Calculated properties

PBE gives L10 PdPt (space group P4/mmm) an average volume per atom of 15 Å³/atom.
Stillinger-Weber (force field) gives Cd3HgSeTe3 (space group R3m) an average volume per atom of 32 Å³/atom.
SevenNet-0 (machine-learned potential) predicts that Ta2LuCs2O8 (space group P4/mmm) has an average volume per atom of 18 Å³/atom.
rev-vdW-DF2 gives WSTe (space group Pm) (-1% isotropic strain within the (001) plane) an average volume per atom of 22 Å³/atom.
PBE+U gives TlFe3O6 (space group P2/c) an average volume per atom of 13 Å³/atom.
PBE predicts that Co3Ca2Si4 (space group Ibam) has an average volume per atom of 16 Å³/atom.
vdW-DF-C09 predicts that RuPtIr2Si4 (space group Pm) has an average volume per atom of 14 Å³/atom.
MACE-MPA-0 (machine-learned potential) gives Ru2WTi (space group P4/mmm) (-3% isotropic strain within the (001) plane) an average volume per atom of 14 Å³/atom.
PET-OMAD-S+D3(BJ) (machine-learned potential) gives ordered Hf0.5Zr0.5O2 (space group Pc) an average volume per atom of 11 Å³/atom.
PBEsol predicts that TiWO4 (space group Pmn2_1) (under an applied pressure of 6 GPa) has an average volume per atom of 11 Å³/atom.
PBEsol gives VHfN2 (space group P4/mmm) an average volume per atom of 10 Å³/atom.
PET-OMAD-S (machine-learned potential) gives AlYN2 (space group R-3m) (under an applied pressure of 12 GPa) an average volume per atom of 11 Å³/atom.
GFN1-xTB (tight binding) predicts that ordered Ta0.5Nb0.5WS2Se2 (space group P-6m2) has an average volume per atom of 17 Å³/atom.
PET-OMat-S (machine-learned potential) gives Ta2NiO6 (space group P-1) (-2% isotropic strain within the (001) plane) an average volume per atom of 13 Å³/atom. In the lab, unstrained Ta2NiO6 (P42/mnm) shows a volume of 11.33 Å³/atom (diffraction).
PBEsol gives HfGeSi2O8 (space group P3m1) an average volume per atom of 21 Å³/atom.
PBE+D2 gives RuFe (space group P4/mmm) (remark: doubtful) an average volume per atom of 12 Å³/atom.
PBE+U gives TiZrSnBaO6 (space group F-43m) an average volume per atom of 14 Å³/atom.
r2SCAN gives InAg (space group P-3m1) (+3% isotropic strain within the (0001) plane) an average volume per atom of 22 Å³/atom.
PET-MAD-S 1.6 (machine-learned potential) predicts that baddeleyite-type HfO2 (under uniaxial strain of -3% in the [001] direction) has an average volume per atom of 11 Å³/atom. Experimentally, unstrained HfO2 (P21/c) has a volume of 11.53 Å³/atom (diffraction).
SevenNet-0 (machine-learned potential) gives CrTiCN (space group R3m) (remark: not the ground state) an average volume per atom of 9 Å³/atom.
PBEsol predicts that Al6CuAuHf4 (space group C2/m) (+0.5% isotropic strain within the (001) plane) has an average volume per atom of 17 Å³/atom.
GFN1-xTB (tight binding) gives ordered WS1.5Se0.5 (space group P-6m2) an average volume per atom of 17 Å³/atom.
PBE+U gives RbLaMnO3 (space group C2/m) an average volume per atom of 18 Å³/atom.
PET-MAD-S 1.6 (machine-learned potential) predicts that Mo2W2TaC5 (space group P-6m2) (P-6m2 ordered phase, 13% dissimilar pairs) has an average volume per atom of 11 Å³/atom.